Calculated properties

Al2GaV3Zn6 in C2/m, monoclinic was studied in PET-OMat-S (machine-learned potential), where its atomic volume equals 14.2 A^3/atom.
germanium tetrafluoride in I-43m, cubic (under 4 GPa) was studied in MACE-MPA-0+D3(BJ) (machine-learned potential), where its atomic volume equals 14.3 A^3/atom. Experimentally, GeF4 (I-43m) at ambient pressure has a volume of 16.50 Å³/atom (diffraction).
Within PET-MAD-S 1.6 (machine-learned potential), cubic perovskite calcium titanate is found to have an atomic volume of 11.4 A^3/atom. Experiment gives CaTiO3 (Pnma) a volume of 11.18 Å³/atom (diffraction).
Within r²SCAN+SOC, Ti2Cd in Fmmm is found to have an atomic volume of 18.2 A^3/atom. In experiments on Ti2Cd (I4/mmm), the volume is 18.36 Å³/atom (diffraction).
Within GGA-PBEsol, CsSe in P-6m2 is found to have an atomic volume of 41.4 A^3/atom.
Within DFT-LDA, NaCl-type sodium bromide (under 1.5 GPa) is found to have an atomic volume of 23.1 A^3/atom. Measurements on NaBr (Fm-3m) at ambient pressure find a volume of 26.64 Å³/atom (diffraction).
Within r²SCAN, Al5La3Ni in P-62m, hexagonal is found to have an atomic volume of 22.9 A^3/atom.
Within DFT-LDA, wurtzite AlP in P63mc is found to have an atomic volume of 20.1 A^3/atom.
CdGaPt2 in P4/mmm, tetragonal was studied in DFT-LDA, where its atomic volume equals 15.2 A^3/atom.
Within r²SCAN, Ag3KSe4Zr in P-43m, cubic is found to have an atomic volume of 30.3 A^3/atom.
AlLa2Si in Pmc2_1, orthorhombic was studied in GGA-PBEsol, where its atomic volume equals 26.3 A^3/atom.
Cu3AsSe4 in P-43m (at 0.5 GPa) was studied in DFT-LDA, where its atomic volume equals 20.6 A^3/atom.